{"formula": "Cs₂NaCdF₆", "sg": "Fm3̄m, #225", "case": "under biaxial strain of +3.6% in the (001) plane, other dimensions fixed", "xc": "PET-MAD-S 1.6 (machine-learned potential)", "lowest optical phonon frequency at Γ (imaginary shown as negative) [cm^-1]": 58.77}
{"formula": "MnPt5", "sg": "Cmmm", "xc": "PBEsol", "lowest optical phonon frequency at Γ (imaginary shown as negative) [cm^-1]": 98.58}
{"formula": "SbRh₃", "sg": "Pm3̄m, #221", "case": "under biaxial strain of +2.4% in the (001) plane, other dimensions fixed", "xc": "PET-OMat-S (machine-learned potential)", "lowest optical phonon frequency at Γ (imaginary shown as negative) [cm^-1]": 90.16}
{"formula": "Sc₃Rh₃Ge₂Si", "sg": "P6̄2m, #189", "xc": "PBEsol", "lowest optical phonon frequency at Γ (imaginary shown as negative) [cm^-1]": 73.76}
{"formula": "La₃Y₃Bi₃Te₂Se", "sg": "Cm, #8", "case": "at 4 GPa", "xc": "PET-MAD-S 1.6 (machine-learned potential)", "lowest optical phonon frequency at Γ (imaginary shown as negative) [cm^-1]": 40.24}
{"formula": "dhcp palladium", "sg": "P6₃/mmc, #194", "xc": "GFN1-xTB (tight binding)", "lowest optical phonon frequency at Γ (imaginary shown as negative) [cm^-1]": 37.54}
{"formula": "Pb₃CdTe₄", "sg": "Pmmm, #47", "xc": "GFN1-xTB (tight binding)", "remark": "without LO-TO splitting", "maximum zone-center phonon frequency (no LO-TO splitting) [cm^-1]": 155}
{"formula": "BaAg₂Sn₂", "sg": "I4/mmm, #139", "xc": "HSE06", "V/N [Å³ per atom]": 27.2, "measured": "volume 26.26 Å³/atom (diffraction)"}
{"formula": "MgHfCu₄", "sg": "F4̄3m, #216", "xc": "r2SCAN", "remark": "without LO-TO splitting", "maximum zone-center phonon frequency (no LO-TO splitting) [cm^-1]": 317}
{"formula": "BaCaGeS4", "sg": "P21/m", "xc": "GW (G0W0 from r²SCAN)", "computed band-gap energy [eV]": 4.27}
{"formula": "ordered Sc₀.₅Al₀.₅N", "sg": "P4/nmm, #129", "case": "at 1.5 GPa", "xc": "r2SCAN", "remark": "without LO-TO splitting", "maximum zone-center phonon frequency (no LO-TO splitting) [cm^-1]": 809}
{"formula": "Sr₃Bi₂O₄Te₂", "sg": "R3̄m, #166", "xc": "HSE06+D3(BJ)", "formation energy from the elements [eV atom⁻¹]": -1.73}
{"formula": "ZrAu2Zn", "sg": "Fm-3m", "xc": "rSCAN", "V/N [Å³ per atom]": 17.8}
{"formula": "Pb₂Nb₂O₇", "sg": "C2/m, #12", "xc": "LAK", "electron band mass [mₑ]": 0.67}
{"formula": "lead metasilicate", "sg": "Pm3̄m, #221", "xc": "r2SCAN", "lattice parameter a [Å]": 3.710, "mass density [g/cm3]": 9.210, "average nearest-neighbor distance [Å]": 2.009, "shortest Si–X distance (X in the first shell) [Å]": 1.855, "distance from Si to its farthest first-shell neighbor [Å]": 1.855, "measured": "PbSiO3 (phase not stated): density 6.49 g/cm³ (given as specific gravity)"}
{"formula": "AsH", "sg": "Ama2", "xc": "r²SCAN+D3(BJ)", "mass density [g/cm3]": 3.773, "average nearest-neighbor distance [Å]": 1.523, "lattice parameter a [Å]": 3.651, "cell parameter along the b axis [Å]": 4.739, "lattice constant c [Å]": 7.726, "As-site bond distance averaged over the first neighbor shell [Å]": 1.523}
{"formula": "TiHfNbC₃", "sg": "Imm2, #44", "xc": "PET-OMAD-S (machine-learned potential)", "remark": "without LO-TO splitting", "maximum zone-center phonon frequency (no LO-TO splitting) [cm^-1]": 665}
{"formula": "SnGe₄C", "sg": "P3m1, #156", "xc": "PBEsol", "remark": "without LO-TO splitting", "maximum zone-center phonon frequency (no LO-TO splitting) [cm^-1]": 604}
{"formula": "SrPbBr3Cl", "sg": "Pmm2", "xc": "r²SCAN+rVV10", "remark": "doubtful: the cell and its end members may not have kept one structure", "alloy formation enthalpy from the P4/mmm parent compounds SrPbCl₄ and SrPbBr₄ [meV/atom]": 7.183}
{"formula": "ordered Cd₀.₅Zn₀.₅Se", "sg": "P6₃mc, #186", "xc": "PBEsol", "lowest optical phonon frequency at Γ (imaginary shown as negative) [cm^-1]": 30.54, "κ_l,avg (300 K) [W/mK]": 5.171, "κ_L perpendicular to c at 300 K [W/mK]": 5.402, "isotropic average of the lattice thermal conductivity tensor at 300 K in the absence of isotopic disorder [W/mK]": 5.287}
{"formula": "ordered Mg₀.₅Cd₀.₅GeP₁.₅As₀.₅", "sg": "P1, #1", "xc": "PBEsol", "polycrystalline longitudinal sound velocity [km/s]": 5.162, "polycrystalline transverse sound velocity [km/s]": 2.771, "elastic Debye temperature θ_D [K]": 325.5}
{"formula": "DyIrSi3", "sg": "I4mm", "case": "+2% uniaxial strain along [100]", "xc": "r2SCAN", "remark": "doubtful: the cells may be in different spin or electronic states, so their differences needn't come from the stated change", "near-Fermi-level density of states (DOS, window half-width ≈ 0.2 eV) [states/eV per atom]": 0.687, "spin polarisation near the Fermi level [%]": -63.48, "highest spin magnetic moment among all atomic sites [Bohr magnetons]": 4.558, "strain energy per atom [meV/atom]": -12.36, "uniaxial stress σ (positive in tension) [GPa]": 2.936, "measured": "unstrained DyIrSi3 (I4mm): ordered moment 8.7 μB (for Dy, average moment, incommensurate modulated structure, 161Dy Mossbauer)"}
{"formula": "ZrSn3O8", "sg": "Pmmm", "xc": "PBEsol", "remark": "without LO-TO splitting", "maximum zone-center phonon frequency (no LO-TO splitting) [cm^-1]": 752}
{"formula": "Sc₄PSe₃", "sg": "Pm3̄m, #221", "case": "biaxially strained by +1% in the (111) plane", "xc": "HSE03", "remark": "without LO-TO splitting", "maximum zone-center phonon frequency (no LO-TO splitting) [cm^-1]": 288}